First-principles data

Q: What does PET-OMAD-S (machine-learned potential) give for chalcopyrite SnBeAs2 (space group #122)?
A: The Voigt–Reuss–Hill shear modulus is 36.28 GPa, the Young's modulus (Voigt–Reuss–Hill average) is 91.38 GPa, the stiffness matrix element C11 is 96.23 GPa, the stiffness matrix element C12 is 47.18 GPa, the stiffness matrix element C13 is 46.62 GPa and the stiffness matrix element C33 is 96.63 GPa.

Task: estimate the r²SCAN result for AlCuNiSr (space group #160).
Answer: ρab (phonon-limited, 300 K) 8.709 μΩ·cm, phonon-limited electrical resistivity ρc at 300 K 45.08 μΩ·cm, λ 0.343 and electron mean free path at 300 K 10.37 nm

Q: What does r²SCAN give for Ir3Mo (space group #194)?
A: The room-temperature resistivity is 15 μΩ·cm.

Experimentally, ZnV2O6 (C2/m) has a band gap of 2.09 eV (powder, diffuse reflectance).
Task: estimate the LDA result for ZnV2O6 (space group Amm2).
Answer: calculated energy band gap 1.5 eV

Task: estimate the optB88-vdW result for PbSnGe2CSi3 (space group #6) (remark: doubtful).
Answer: density of states within about 0.4 eV of the Fermi energy 0.316 states/eV per atom

Experimentally, unstrained MnNi3 (Pm-3m) has an ordered moment of 3.18 μB (powder, for Mn, ordered, W = 0.905, neutron diffraction).
Q: What does r²SCAN give for L12 MnNi3 (space group #221) (with the lattice vectors of Ni3Pd)?
A: The density of states within about 0.2 eV of the Fermi energy is 0.506 states/eV per atom, the spin polarization near EF is -37.25 % and the largest local magnetic moment (spin contribution) is 3.700 μ_B.

Task: estimate the HSE06 result for Ba2SrMgZn2Se6 (space group C2/m).
Answer: me* 0.41 m_0

Task: estimate the PBEsol+DMFT result for V3Se2 (space group #139) (with the lattice vectors of V3Te2).
Answer: calculated energy band gap 0.0 eV

Task: estimate the r²SCAN result for Ca4H6BrCl (space group #12) ((010) in-plane biaxial strain of +0.75%).
Answer: static k value 14

Task: estimate the LDA result for Hf2ScB6 (space group #191) (remark: doubtful: it includes the strain energy of another functional's geometry).
Answer: formation energy from the elements -1.1 eV per atom

Task: estimate the r²SCAN result for NiHfSi4 (space group #166) (with the lattice vectors of TiNiSi4) (remark: doubtful).
Answer: free-carrier plasma energy in the ab plane 3.198 eV, Drude plasma energy ħω_p along the c axis 4.103 eV and ρλ product along [001] 17.98 10⁻¹⁶ Ω m²

Q: What does r2SCAN+D4 give for In8NP7 (space group #115)?
A: The orientationally averaged effective hole mass (harmonic average) is 0.118 m_0.

Task: estimate the HSE06+D3(BJ) result for ordered InSe0.75S0.25 (space group #160) (under 1.5 GPa).
Answer: calculated energy band gap 1.3 eV

Q: What does HISS give for Ir7Fe (space group #225) (under 10 GPa) (remark: not the ground state)?
A: The magnetic moment per atom is 0.6 μ_B/atom.

Task: estimate the vdW-DF result for cobalt mononitride (CoN) (space group #216) (under 3 GPa).
Answer: volume 10 Å3/atom

Q: What does rVV10 give for ordered Ti0.5Zr0.5Se0.5Te1.5 (space group #156)?
A: The stiffness matrix element C44 is 5.38 GPa and the νH is 0.325.

Task: estimate the PET-MAD-S 1.6 (machine-learned potential) result for B4N2PAs (space group #156) (shear strain of +2.25% between the [11-20] and [0001] directions).
Answer: E_strain 1.864 meV per atom and shear stress component 3.060 GPa

Q: What does vdW-DF give for InAgMgTe3 (space group #8) (remark: doubtful: the gap is so narrow that the bands may be inverted)?
A: The me* is 0.07 m_0.

Task: estimate the PBEsol result for Cd3Au2 (space group #164).
Answer: volume 21 Å3/atom

Q: What does HSE06 give for ordered Lu2Se1.5S1.5 (space group #26)?
A: The formation energy from the elements is -2.1 eV per atom.

Task: estimate the PET-OMat-S (machine-learned potential) result for CdBeSe2 (space group #26).
Answer: Voigt–Reuss–Hill shear modulus 25.33 GPa, Young's modulus (Voigt–Reuss–Hill average) 66.08 GPa, νH 0.304, aggregate compressional wave velocity VP 4.218 km s⁻¹, polycrystalline transverse sound velocity 2.237 km s⁻¹ and Debye temperature ΘD from the average sound velocity 262.1 K

Q: What does GFN1-xTB (tight binding) give for GeSi2 (space group I41/amd) (-1% uniaxial strain along [100])?
A: The volume is 23 Å3/atom.

Task: estimate the r²SCAN result for CsNa2Bi (space group Pmmn) (remark: without LO-TO splitting).
Answer: highest optical phonon frequency at Γ 183 cm⁻¹

Task: estimate the r2SCAN+D3(BJ) result for Mg5C (space group #166).
Answer: ρ_calc 1.895 g/cm3, mean nearest-neighbor separation 2.672 Å, lattice parameter a 3.287 Å, c lattice constant 37.52 Å and average distance from the Mg site to the atoms in its nearest-neighbour shell 3.057 Å